Calculated properties

crystal  symmetry  system  theory  remark  result  expt.
N3Sc2Y  Immm  -  PBE  -  lattice constant a 3.283 Å; lattice constant b 4.676 Å; lattice constant c 9.874 Å; density 4.838 g/cm³; mean distance to the nearest neighbour 2.280 Å; shortest distance from Y to its first shell of neighbours 2.338 Å  -
β-quartz O2Si  -  -  r²SCAN  -  lattice constant a 5.062 Å; lattice constant c 5.544 Å; density 2.433 g/cm³; mean distance to the nearest neighbour 1.609 Å  a = 5.01, c = 5.47 Å (β-quartz, high-temperature phase), density 2.533 g/cm³ (high quartz (hexagonal, called α in source), high-temperature form)
WMoO6  Pc  -  r²SCAN  -  lattice constant a 7.266 Å; lattice constant b 5.375 Å; lattice constant c 5.516 Å; density 5.793 g/cm³; mean distance to the nearest neighbour 1.789 Å; β of the conventional cell 90.94 °  -
2H-Se2W  P6_3/mmc  2 GPa  PBE+D3(BJ)  -  lattice constant a 3.258 Å; lattice constant c 12.52 Å; density 9.864 g/cm³; mean distance to the nearest neighbour 2.526 Å; shortest distance from Se to its first shell of neighbours 2.526 Å; longest distance from Se to its first shell of neighbours 2.526 Å  Se2W (hexagonal, P63/mmc) at ambient pressure: a = 3.29, c = 12.95 Å, density 9.2 g/cm³ (298 K)
Mo3Te8W  Pm  -1% isotropic strain within the (001) plane  PBE+D3(BJ)  -  lattice constant a 6.247 Å; lattice constant b 3.434 Å; lattice constant c 13.44 Å; density 8.619 g/cm³; mean distance to the nearest neighbour 2.724 Å; shortest distance from W to its first shell of neighbours 2.701 Å  -
beta-MnNi  -  -  PBE  not the ground state  lattice constant a 2.898 Å; density 7.754 g/cm³; mean distance to the nearest neighbour 2.510 Å  a = 2.97 Å (β, cubic, powder, precipitate isolated from aged Fe-Ni-Mn martensite, X-ray diffraction)
antifluorite Mg2Pb  -  -  PBEsol  -  lattice constant a 6.828 Å; density 5.338 g/cm³; mean distance to the nearest neighbour 2.957 Å  a = 6.836 Å (antifluorite, 298 K), density 5.1 g/cm³ (antifluorite)
CoNi2RuSi8  R3m  4 GPa  PBEsol  -  lattice constant a 3.776 Å; lattice constant c 37.84 Å; density 5.353 g/cm³; mean distance to the nearest neighbour 2.296 Å; shortest distance from Ru to its first shell of neighbours 2.360 Å; longest distance from Ru to its first shell of neighbours 2.487 Å  -
W2Mo2S7Se  P3m1  -1% biaxial strain in the (0001) plane  PBE+D3(BJ)  -  lattice constant a 3.135 Å; lattice constant c 24.44 Å; density 6.889 g/cm³; mean distance to the nearest neighbour 2.408 Å; shortest distance from Se to its first shell of neighbours 2.520 Å; longest distance from Se to its first shell of neighbours 2.520 Å  -
Al8As5P3  Pm  -  PBEsol  -  lattice constant a 6.858 Å; lattice constant b 3.961 Å; lattice constant c 13.14 Å; density 3.229 g/cm³; mean distance to the nearest neighbour 2.407 Å; β of the conventional cell 100.0 °  -
Pt3Ru7  Amm2  -1.2% axial strain in the [001] direction  PBEsol  -  lattice constant a 4.327 Å; lattice constant b 2.727 Å; lattice constant c 23.29 Å; density 15.62 g/cm³; mean distance to the nearest neighbour 2.652 Å; shortest distance from Pt to its first shell of neighbours 2.659 Å  -
MoN3NbZr  P2_1/m  -1% axial strain in the [001] direction  PBEsol  -  lattice constant a 5.133 Å; lattice constant b 5.534 Å; lattice constant c 5.104 Å; density 8.471 g/cm³; mean distance to the nearest neighbour 2.173 Å; shortest distance from N to its first shell of neighbours 2.155 Å  -
AuCu3O8  Amm2  2 GPa  PBE+D3(BJ)  -  lattice constant a 8.953 Å; lattice constant b 2.905 Å; lattice constant c 9.725 Å; density 6.770 g/cm³; mean distance to the nearest neighbour 1.918 Å; shortest distance from O to its first shell of neighbours 1.879 Å  -
AuCoF6Tl2  P-1  -  PBE+U  -  lattice constant a 5.765 Å; lattice constant b 5.855 Å; lattice constant c 6.334 Å  -
Ge2PdPt5Si  Amm2  +1.5% axial strain in the [010] direction  r²SCAN  -  lattice constant a 3.604 Å; lattice constant b 11.60 Å; lattice constant c 6.511 Å; density 15.31 g/cm³; mean distance to the nearest neighbour 2.488 Å; shortest distance from Pt to its first shell of neighbours 2.450 Å  -
Bi2FeO6Ru  R3  -1.6% isotropic strain within the (0001) plane  PBE  -  lattice constant a 5.574 Å; lattice constant c 14.20 Å; density 8.747 g/cm³; mean distance to the nearest neighbour 2.078 Å; shortest distance from Fe to its first shell of neighbours 1.975 Å; longest distance from Fe to its first shell of neighbours 2.173 Å  -
L10 NiZn  -  -  PBE  -  lattice constant a 2.713 Å; lattice constant c 3.286 Å; density 8.517 g/cm³; mean distance to the nearest neighbour 2.526 Å  a = 2.73, c = 3.19 Å (L1_0)
O8WZn6  Fm-3m  -  LDA  -  lattice constant a 8.553 Å; density 7.473 g/cm³; mean distance to the nearest neighbour 2.065 Å; shortest distance from Zn to its first shell of neighbours 2.138 Å; longest distance from Zn to its first shell of neighbours 2.144 Å  -
Cs2LiLaCl6  P4/mmm  -3% biaxial strain in the (001) plane  PBE  -  lattice constant a 7.360 Å; lattice constant c 5.715 Å; density 3.349 g/cm³; mean distance to the nearest neighbour 2.828 Å; shortest distance from Cs to its first shell of neighbours 3.680 Å; longest distance from Cs to its first shell of neighbours 3.866 Å  Cs2LiLaCl6 (elpasolite, Fm-3m): density 3.3 g/cm³ (single crystal, Ce-doped)
Cu4RbTe3  P4/mmm  +1.5% isotropic strain within the (001) plane  r²SCAN  -  lattice constant a 4.254 Å; lattice constant c 10.70 Å; density 6.198 g/cm³; mean distance to the nearest neighbour 2.745 Å; shortest distance from Cu to its first shell of neighbours 2.588 Å; longest distance from Cu to its first shell of neighbours 3.008 Å  -
Ba2ZrTiS6  P-3m1  -1.2% biaxial strain in the (11-20) plane  PBEsol  -  lattice constant a 6.671 Å; lattice constant c 5.902 Å; density 4.384 g/cm³; mean distance to the nearest neighbour 2.618 Å; shortest distance from S to its first shell of neighbours 2.426 Å; longest distance from S to its first shell of neighbours 2.518 Å  -
Na2O7SrV2  I4/mmm  -  PBE+U  -  lattice constant a 3.888 Å; lattice constant c 19.20 Å  -
B2 FeRh  Pm-3m  -  PBE  -  lattice constant a 3.009 Å; density 9.675 g/cm³; mean distance to the nearest neighbour 2.606 Å  a = 2.99 Å (CsCl-type, powder, 298 K, 52.0 at.% Rh, annealed, faint traces of fcc phase, X-ray diffraction)
zincblende GeSn  -  -  PBE  -  lattice constant a 6.214 Å; density 5.296 g/cm³; mean distance to the nearest neighbour 2.691 Å; shortest distance from Sn to its first shell of neighbours 2.691 Å; longest distance from Sn to its first shell of neighbours 2.691 Å  -
AlAs5Ga6P2  Cm  -1% axial strain in the [100] direction  PBE  -  lattice constant a 17.30 Å; lattice constant b 4.030 Å; lattice constant c 9.825 Å; density 4.598 g/cm³; mean distance to the nearest neighbour 2.432 Å; shortest distance from Al to its first shell of neighbours 2.391 Å  -
BrPRu2S2  P2_1  -  LDA  -  lattice constant a 5.701 Å; lattice constant b 5.669 Å; lattice constant c 5.751 Å; density 6.740 g/cm³; mean distance to the nearest neighbour 2.251 Å; β of the conventional cell 91.22 °  -
Ge2SbTe5V  P3m1  +1.6% isotropic strain within the (0001) plane  rev-vdW-DF2  -  lattice constant a 4.226 Å; lattice constant c 16.44 Å; density 6.241 g/cm³; mean distance to the nearest neighbour 2.894 Å; shortest distance from Te to its first shell of neighbours 2.774 Å; longest distance from Te to its first shell of neighbours 3.101 Å  -
Al6CoRu3  P3m1  -0.5% axial strain in the [1-100] direction  PBEsol  -  lattice constant a 4.115 Å; lattice constant c 10.04 Å; density 5.891 g/cm³; mean distance to the nearest neighbour 2.469 Å; shortest distance from Ru to its first shell of neighbours 2.463 Å; longest distance from Ru to its first shell of neighbours 2.845 Å  -
V2H  C2/m  +2% biaxial strain in the (001) plane  PBEsol  -  lattice constant a 4.467 Å; lattice constant b 2.978 Å; lattice constant c 4.320 Å; density 5.996 g/cm³; mean distance to the nearest neighbour 1.775 Å; shortest distance from V to its first shell of neighbours 1.775 Å  V2H (C2/m): a = 4.457, b = 3.002, c = 4.476 Å (powder, 300 K, on the paper's own axes)
HfRe2Si2Zr  Amm2  -  PBE  -  lattice constant a 6.836 Å; lattice constant b 12.09 Å; lattice constant c 6.980 Å; density 12.06 g/cm³; mean distance to the nearest neighbour 2.592 Å; shortest distance from Zr to its first shell of neighbours 2.723 Å  -
NbS2Se2W  P3m1  +3% isotropic strain within the (0001) plane  PBE+D3(BJ)  -  lattice constant a 3.385 Å; lattice constant c 12.23 Å; density 6.823 g/cm³; mean distance to the nearest neighbour 2.500 Å; shortest distance from S to its first shell of neighbours 2.449 Å; longest distance from S to its first shell of neighbours 2.465 Å  -
AlGaIn2O6  R3  -3% isotropic strain within the (0001) plane  PBEsol  -  lattice constant a 5.053 Å; lattice constant c 13.94 Å; density 6.826 g/cm³; mean distance to the nearest neighbour 1.930 Å; shortest distance from Al to its first shell of neighbours 1.866 Å; longest distance from Al to its first shell of neighbours 1.968 Å  -